First-principles data

The (100) surface of MgZnF4 (Cmmm) (9.7 Å film) was studied in HSE06@PBE, where its electron affinity equals 3.76 eV. Within r2SCAN, a two-dimensional crystal of PbSb₂Te₄ (R3̄m, no. 166) (1L) is found to have an electron affinity of 4.19 eV. Within rSCAN, the (10-10) surface of wurtzite GaP (P63mc) (13.4 Å film) is found to have a calculated band gap of 1.65 eV. In the lab, GaP (wurtzite, P63mc) shows a band gap of 2.13 eV (nanostructure, 4 K). ordered Ge₂.₅Si₀.₅N₄ (I4̄, no. 82) was studied in MACE-MPA-0 (machine-learned potential), where its shear modulus (Hill average) equals 95.35 GPa, its Young's modulus (Hill average) equals 244.6 GPa, its elastic constant C11 equals 268.6 GPa, its elastic constant C12 equals 149.9 GPa, its elastic constant C13 equals 145.7 GPa and its elastic constant C33 equals 267.3 GPa. Within revTPSS, ordered Hf₀.₅Ti₀.₅Ta₀.₅Nb₀.₅B₄ (Pmmm, no. 47) (remark: doubtful: it includes the strain energy of another functional's geometry) is found to have a formation energy of -0.95 eV per atom. A V_{Zn}[0] center in ordered Cd₀.₇₅Zn₀.₂₅S₀.₂₅Se₀.₇₅ (R3m, no. 160) (32-atom supercell, referenced to the pure elements) was studied in vdW-DF-cx (remark: doubtful: it includes the strain energy of another functional's geometry), where its formation energy equals 3.61 eV. Within r2SCAN, C substituting for N in HfMoN2 (P-6m2) (25% C) is found to have a density of states within about 0.4 eV of the Fermi level of 0.471 states/eV per atom. Within PBE, a GeSiCSn(112̄0) slab (R3m, no. 160) (5.7 Å thin film) is found to have a surface energy of 1.07 J/m². Within HSE03, Na₂MgMn₃O₈ (R3̄m, no. 166) is found to have a magnetic moment of 0.64 μB per atom. Within PBEsol, the (11-20) surface of LiCrPBr (P3m1) (3.5 Å film) is found to have a magnetic moment of 0.75 μB per atom. The (110) surface of rock-salt TiN (Fm-3m) (7.4 Å film) was studied in LDA (remark: doubtful: it includes the strain energy of another functional's geometry), where its surface energy equals 3.29 J/m². Pb substituting for Sr in Sr2HfRuO6 (I4/m) (1 in 6) was studied in PBE (remark: doubtful: it includes the strain energy of another functional's geometry), where its substitution energy equals 4.43 eV. Within PBEsol, a film with its surfaces parallel to the (110) planes of iron platinum (with a thickness of about 8 Å) is found to have a work function of 5.08 eV. Within revPBE+D3(BJ), potassium cadmium trichloride (Pm3̄m, no. 221) is found to have a volume of 28.6 Å³ per atom. Within PBEsol, the (111) surface of Na2O (Fm-3m) (16.0 Å film) is found to have a mean distance to the nearest neighbour of 2.396 Å, a distance between the film's outermost nuclei of 14.40 Å and a shortest distance between two atoms of 2.395 Å. Within SevenNet-0 (machine-learned potential), K2ReI3Cl3 (Fmm2) is found to have a formation energy of -1.07 eV per atom. NbWMo₂S₈ (P6̄m2, no. 187) was studied in PBE+D3(BJ), where its density of states within about 0.4 eV of the Fermi level equals 0.194 states/eV per atom. a RuNi₃(1 0 0) slab (Pmmn, no. 59) (4.1 Å thin film) was studied in PBEsol, where its density of states within about 0.2 eV of the Fermi level equals 1.770 states/eV per atom. The (001) surface of CaCl2-type CaBr2 (Pnnm) (10.8 Å film) was studied in PET-MAD-S 1.6 (machine-learned potential), where its surface energy equals 0.41 J/m². Within PBEsol, CdMg2ZnS2Se2 (Cmm2) is found to have a hole mass (harmonic mean over directions) of 0.413 m_e, a shear modulus (Hill average) of 18.87 GPa, a Young's modulus (Hill average) of 51.06 GPa, a highest zone-centre vibration of the computed cell of 337.7 cm⁻¹, an energy of mixing from CdZn3S2Se2 and CdMg3S2Se2 in the Cmm2 structure of 5.472 meV/atom and a Poisson's ratio (Hill average) of 0.353. A two-dimensional crystal of germanane (germanium monohydride) (P3̄m1, no. 164) (3-layer-thick film) was studied in LDA, where its electron effective mass equals 0.05 electron masses. A F_{Cl} center (site 1 of 2) in Rb₄HCl₃ (P4/mmm, no. 123) (site fraction 1/12) was studied in PBE+D3(BJ) (remark: doubtful: it includes the strain energy of another functional's geometry), where its substitution energy equals -1.14 eV. Within PBE, a Cl_{O} center (site 1 of 2) in barium zirconate (I4/mcm, no. 140) (8.33% Cl-doped) is found to have a calculated widest gap near the Fermi level of 2.791 eV and a calculated gap between filled and empty levels of 0.000 eV. As measured, undoped BaZrO3 (perovskite, Pm-3m) has a band gap of 5.0 eV (powder, optical spectroscopy). Within SevenNet-l3i5 (machine-learned potential), ordered Sc₃Mg₀.₅Cd₀.₅C (Fm3̄m, no. 225) is found to have a bulk modulus of 91 GPa. Within HSE06@PBE, a S_{N} center (site 3 of 4) in alpha-silicon nitride (P31c, no. 159) (site fraction 1/16) is found to have a calculated widest gap near the Fermi level of 2.815 eV, a calculated gap between filled and empty levels of 1.454 eV, a net spin moment of the cell of 1 μB and a largest spin moment on one atom of 0.188 μB. Experiment gives undoped Si3N4 (P31c) an optical gap of 5.6 eV (powder, diffuse reflectance edge). Within PBEsol, a fluorite-type PtGa₂(1 1 0) slab (4.2 Å thin film) is found to have a density of states within about 0.2 eV of the Fermi level of 0.523 states/eV per atom. Within PBEsol, a Cuᵢ[0] center in CsRbPdCl₆ (F4̄3m, no. 216) (36-atom supercell, referenced to the pure elements) is found to have a formation energy of -0.32 eV. Within r2SCAN, a Sb_{Si} center in TaSiC₂ (R3m, no. 160) (site fraction 1/16) is found to have a density of states within about 0.4 eV of the Fermi level of 0.297 states/eV per atom. A V_{Sb}[0] center in SrAg₄PSb (R3m, no. 160) (28-atom host supercell) was studied in LAK, where its density of states within about 0.4 eV of the Fermi level equals 0.148 states/eV per atom. AlInGa6As8 (I-42m) was studied in LDA, where its hole mass (harmonic mean over directions) equals 0.085 m_e and its energy of mixing from InGa3As4 and AlGa3As4 in the P-4m2 structure equals -0.774 meV/atom. Within PET-OMAD-S (machine-learned potential), Sc₂YInAl₂N₆ (P1, no. 1) is found to have a volume of 13.3 Å³ per atom. Within AM05, a N_{S} center in LaSO (Cmce, no. 64) (8.33% N-doped) is found to have a largest spin moment on one atom of 0.419 μB.